{"compound": "orthorhombic Fe1 Ir1 Nb1 Ni1", "space_group": "Pmmm, orthorhombic", "method": "TPSS", "density of states within about 0.2 eV of the Fermi level [states/eV per atom]": 0.458, "mean Fermi velocity [10⁵ m/s]": 4.160, "spin polarisation near the Fermi level [%]": -57.27, "largest spin moment on one atom [μB]": 2.026}
{"compound": "orthorhombic Cr1 Ga2 O8 Te1", "space_group": "Cmmm, orthorhombic", "system": "+1.2% equibiaxial strain in (001)", "method": "TM", "volume [Å³/atom]": 10.5}
{"compound": "WNi4Al", "space_group": "F-43m", "method": "MACE-MPA-0 (machine-learned potential)", "bulk modulus [GPa]": 214}
{"compound": "hexagonal Bi1 K2 Na1", "space_group": "P63/mmc, hexagonal", "method": "PET-MAD-S 1.6 (machine-learned potential)", "shear modulus (Hill average) [GPa]": 9.92, "Young's modulus (Hill average) [GPa]": 23.51, "elastic constant C11 [GPa]": 29.47, "elastic constant C12 [GPa]": 6.64, "elastic constant C13 [GPa]": 4.65, "elastic constant C33 [GPa]": 22.41}
{"compound": "Ni5Al3", "space_group": "P3m1", "method": "EAM (force field)", "remark": "doubtful: it relaxed to a cell whose proportions differ from the given one's by over 8%", "volume [Å³/atom]": 12.7}
{"compound": "SrMg2Sb2O8", "space_group": "P-3", "system": "on the lattice of SrMg2P2O8", "method": "r²SCAN", "remark": "doubtful", "hole mass (harmonic mean over directions) [m_e]": 5.041}
{"compound": "Ge4SSe3", "space_group": "Pm", "system": "+2% uniaxial strain along [010]", "method": "DFT-LDA", "remark": "doubtful", "hole mass (harmonic mean over directions) [m_e]": 0.651}
{"compound": "tetragonal Ta1 Ti1", "space_group": "P4/nmm, tetragonal", "system": "+1.5% equibiaxial strain in (100)", "method": "r²SCAN", "density of states within about 0.2 eV of the Fermi level [states/eV per atom]": 1.761, "mean Fermi velocity [10⁵ m/s]": 3.316, "energy relative to the unstrained cell [meV/atom]": 3.631, "mean in-plane stress, positive in tension [GPa]": 2.214}
{"compound": "orthorhombic Ag1 Cu1 Ga4 Ni1 Pt1", "space_group": "Pmm2, orthorhombic", "method": "SOGGA", "calculated band gap [eV]": 0.00}
{"compound": "tetragonal Au2 In4 Sb1", "space_group": "I4mm, tetragonal", "method": "r²SCAN", "energy of formation [eV/atom]": -0.01}
{"compound": "Hf3S5Te", "space_group": "P3m1", "system": "+2.4% biaxial strain in the (0001) plane", "method": "r2SCAN+D3(BJ)", "volume [Å³/atom]": 24.3}
{"compound": "tetragonal bismuth oxybromide", "system": "-1.5% equibiaxial strain in (001)", "method": "evGW0@r2SCAN", "calculated band gap [eV]": 3.71, "experiment": "unstrained BiOBr (P4/nmm): band gap = 2.83 eV (powder, diffuse reflectance)"}
{"compound": "trigonal As2 Lu3 Se1", "space_group": "P-3m1, trigonal", "method": "HSE03", "calculated band gap [eV]": 0.00}
{"compound": "monoclinic B1 C1 W4", "space_group": "P2/c, monoclinic", "method": "r²SCAN", "density of states within about 0.4 eV of the Fermi level [states/eV per atom]": 0.420}
{"compound": "orthorhombic Ir3 O8 Sn1", "space_group": "Immm, orthorhombic", "method": "MACE-MPA-0 (machine-learned potential)", "lowest optical phonon at the zone centre (negative if imaginary) [cm⁻¹]": 106.3}
{"compound": "tetragonal Ni2 Ta1 W5", "space_group": "P-4m2, tetragonal", "method": "PET-OMat-S (machine-learned potential)", "energy of formation [eV/atom]": 0.10}
{"compound": "tetragonal Al1 Ba2 O4", "space_group": "I4/mmm, tetragonal", "method": "r2SCAN+D4", "energy of formation [eV/atom]": -2.84}
{"compound": "monoclinic Hf1 Ni3 P4 Pd1 Ti2", "space_group": "Pm, monoclinic", "system": "-2% equibiaxial strain in (001)", "method": "PET-MAD-S 1.6 (machine-learned potential)", "volume [Å³/atom]": 13.8}
{"compound": "wurtzite beryllium selenide", "space_group": "P63mc, hexagonal", "method": "mTASK", "hole mass (harmonic mean over directions) [m_e]": 0.491}
{"compound": "rhombohedral Ag1 Mg4 Ni2 Rh1", "space_group": "R-3m, rhombohedral", "method": "SCAN", "remark": "doubtful: it includes the strain energy of another functional's geometry", "energy of formation [eV/atom]": -0.27}
{"compound": "Ga2TeS", "space_group": "P3m1", "system": "P3m1 order with 17% unlike pairs", "method": "r2SCAN+D3(BJ)", "energy relative to the P-3m1 order with 0% unlike pairs [meV/atom]": 0.239}
{"compound": "AuSbTe", "space_group": "C2/c", "method": "HISS", "volume [Å³/atom]": 28.5}
{"compound": "Ge2S3Te", "system": "sheet, +1.6% biaxial strain in its plane", "method": "r²SCAN", "density of states within about 0.2 eV of the Fermi level [states/eV per atom]": 0.200, "mean in-plane stress, positive in tension [N/m]": 1.647}
{"compound": "Sn3GeO8", "space_group": "C222", "method": "GGA-PBEsol", "mean electron mass [m_e]": 0.22}